We ran PBE on rock-salt NaCl in Fm-3m (at 1 GPa) and found that its volume is 22.3 Å³ per atom. When NaCl (Fm-3m) at ambient pressure is measured, the volume is 22.43 Å³/atom (298 K, diffraction).
When SiGe in Cc is calculated with Tersoff (force field), the volume is 21.3 Å³ per atom.
We ran PBE on tetragonal ZrO2 (-0.5% uniaxial strain along [001]) and found that its volume is 11.4 Å³ per atom. In the lab, unstrained ZrO2 (P42/nmc) shows a volume of 11.16 Å³/atom (diffraction).
When Sn4GeSi7 in Pm (-1% biaxial strain in the (001) plane) is calculated with PBEsol, the volume is 24.2 Å³ per atom.